Crystal, Space group, Case, Theory, Remark, Result, measured
tetragonal CdO₂Sn, No. 99, -, LDA, -, formation energy from the elements -1.1 eV per atom, -
HgZnS2, R3m, at 6 GPa, PBE, -, unit cell dimension a 3.898 Å; lattice constant c 19.59 Å; ρ_calc 6.378 g/cc; mean nearest-neighbour distance 2.348 Å; shortest bond length from Zn to its first coordination sphere 2.283 Å; largest Zn–ligand distance in the first coordination shell 2.349 Å, -
monoclinic Al₃As₃Ga₂Sb₂, No. 8, -, PET-OMat-S (machine-learned potential), -, formation energy from the elements -0.3 eV per atom, -
GaAl2As2P, Cm, "+3.6% uniaxial strain along [100], other dimensions held", GFN1-xTB (tight binding), -, strain energy per atom 10.15 meV atom⁻¹; longitudinal stress in uniaxial tension (+) or compression (−) 3.939 GPa, -
trigonal Hf₂S₃Se₃V, No. 156, -, PBE+D3(BJ), doubtful, density of states N(E) averaged over approximately E_F ± 0.2 eV 0.217 states/eV per atom; spin polarisation of the electronic states near the Fermi level 67.28 %; highest spin moment of any atom 1.149 μ_B, -
orthorhombic Li₂O₃Si, No. 36, "-3.6% (001) biaxial strain, out-of-plane dimension fixed", PET-MAD-S 1.6+D3(BJ) (machine-learned potential), -, strain energy per atom 18.33 meV atom⁻¹; average in-plane stress (tensile positive) -9.256 GPa, -
hexagonal Co₃Ge₂, No. 187, -, PBEsol, -, formation energy from the elements -0.2 eV per atom, -
rhombohedral Se₃SiZn, No. 161, -, PBE, -, lowest zone-center optical phonon frequency (negative if imaginary) 59.88 cm-1, -
Ge3S4Se2, P-3m1, on the lattice of Sn3S4Se2, PBE+D3(BJ), doubtful: the gap is so narrow that the bands may be crossed or inverted, computed lowest direct band-gap energy E_dir 0.065 eV, -
orthorhombic MoS₄Zr, No. 65, -, r2SCAN, -, ρ_calc 4.159 g/cc; mean nearest-neighbour distance 2.430 Å; unit cell dimension a 8.492 Å; unit cell dimension b 8.579 Å; lattice constant c 3.458 Å; average nearest-neighbor distance at the 6-coordinate Zr site 2.539 Å, -
orthorhombic CoNiPtSi₆, No. 44, -, MS2, -, density of states N(E) averaged over approximately E_F ± 0.2 eV 0.140 states/eV per atom, -
Ti2Ge2TeO, P4mm, -, PBEsol, doubtful, density of states N(E) averaged over approximately E_F ± 0.2 eV 0.246 states/eV per atom, -
orthorhombic FeMn₅Sn₂, No. 38, uniaxial strain ε = -1% along [010], PBEsol, -, atomic volume 13 Å³/atom, -
orthorhombic CoPtSi₂, No. 26, under biaxial strain of +1.5% in the (001) plane, MACE-MPA-0 (machine-learned potential), -, atomic volume 14 Å³/atom, -
monoclinic GeHf₂O₆, No. 5, -, MACE-MPA-0 (machine-learned potential), without LO-TO splitting, highest optical phonon frequency at Γ 855 cm-1, -
wadsleyite (Mg₂O₄Si), No. 74, uniaxial strain ε = -0.5% along [001], rigid-ion Morse (force field), -, atomic volume 10 Å³/atom, unstrained Mg2O4Si (Imma): volume 9.63 Å³/atom (diffraction)
tetragonal ordered KBr₀.₅Cl₀.₅, No. 123, -, r2SCAN+rVV10, doubtful: it includes the strain energy of another functional's geometry, formation energy from the elements -2.2 eV per atom, -
Gd2Co15Ga2, R-3m, -, PBE+U, -, formation energy from the elements -0.1 eV per atom, -
cubic Be₅Pd, No. 216, under biaxial strain of +0.5% in the (110) plane, PBE, -, atomic volume 9 Å³/atom, -
KCdNiF6, Imma, -, PBE+U, -, formation energy from the elements -2.4 eV per atom, -
rhombohedral B₄N₅Sc, No. 160, -, LAK, -, m_e* 3.03 m0, -
HfZr4O10, I4/mmm, -2.25% biaxial strain in the (001) plane, SevenNet-l3i5+D3(BJ) (machine-learned potential), -, strain energy per atom 15.62 meV atom⁻¹; average in-plane stress (tensile positive) -9.398 GPa, -
hexagonal Co₂IP, No. 187, constrained to the Mn₂PI lattice, vdW-DF-cx, -, density of states N(E) averaged over approximately E_F ± 0.2 eV 1.299 states/eV per atom; average band velocity magnitude at E_F 1.679 10⁵ m/s; spin polarisation of the electronic states near the Fermi level -61.65 %; highest spin moment of any atom 0.586 μ_B, -
tetragonal AgCdSb₃, No. 107, -, rVV10, -, atomic volume 27 Å³/atom, -
LiInTe2, P3m1, -, LAK, -, m_e* 0.12 m0, -
orthorhombic CoPd, No. 25, ferromagnetic configuration, PBEsol, -, computed band-gap energy 0.0 eV, "Pd0.5Co0.5 (alloy): band gap 0 eV (metallic, no gap)"
VSn4S9Se, P3m1, -2.4% biaxial strain in the (0001) plane, PBE+D3(BJ), -, strain perpendicular to the (0001) plane 1.940 %, -
tetragonal CoNiO₆Sr₂, No. 123, -, SevenNet-0 (machine-learned potential), -, bulk modulus K 114 GPa, -
monoclinic AlB₄GaMn₄, No. 12, under biaxial strain of +1% in the (010) plane, PBE, -, unit cell dimension a 5.850 Å; unit cell dimension b 5.655 Å; lattice constant c 5.842 Å; ρ_calc 6.385 g/cc; mean nearest-neighbour distance 2.022 Å; shortest bond length from Ga to its first coordination sphere 2.361 Å, -
B2 AuZn, Pm-3m, -3.6% biaxial strain in the (001) plane, r2SCAN, -, density of states N(E) averaged over approximately E_F ± 0.2 eV 0.227 states/eV per atom; average band velocity magnitude at E_F 15.81 10⁵ m/s; average in-plane stress (tensile positive) -0.370 GPa, -
tetragonal CaO₄Sn₂Zn, No. 99, -, r2SCAN, doubtful: it includes the strain energy of another functional's geometry, formation energy from the elements -1.7 eV per atom, -
rhombohedral AgBrClNa, No. 160, -, PBE, -, m_e* 0.31 m0, -